When Zr<sub>5</sub>TaC<sub>4</sub>Si<sub>2</sub> (space group P-3m1, trigonal) is calculated with PET-OMat-S (machine-learned potential), the volume is 14.8 Å³ per atom.
We ran RPBE on a sheet of SbVSe4 and found that its work function is 5.34 eV.
We ran r2SCAN on CuIrGe<sub>2</sub> (space group Pnnm, orthorhombic) (remark: doubtful: it includes the strain energy of another functional's geometry) and found that its energy of formation is -0.16 eV per atom.
When cubic diamond (C) is calculated with PBE+D3(BJ), the volume is 5.6 Å³ per atom. Measurements on it find a volume of 5.67 Å³/atom (293 K, diffraction).
We ran PBEsol on Ru<sub>3</sub>Sr<sub>2</sub>BaO<sub>9</sub> (space group P4/mmm, tetragonal) and found that its volume is 12.2 Å³ per atom.
When ZrHfSe<sub>4</sub> (space group I-4m2, tetragonal) (P = 1.5 GPa) is calculated with PBE, the volume is 25.9 Å³ per atom.
When TiTa2NbAl8 (space group Imm2) is calculated with PET-OMAD-S (machine-learned potential), the volume is 15.8 Å³ per atom.
When SnGeSi (space group Pmm2) (+1.5% uniaxial strain along [001], other dimensions held) is calculated with PBEsol, the density of states within about 0.4 eV of the Fermi level is 0.116 states/eV per atom, the energy relative to the unstrained cell is 1.538 meV/atom and the uniaxial stress, positive in tension is 1.317 GPa.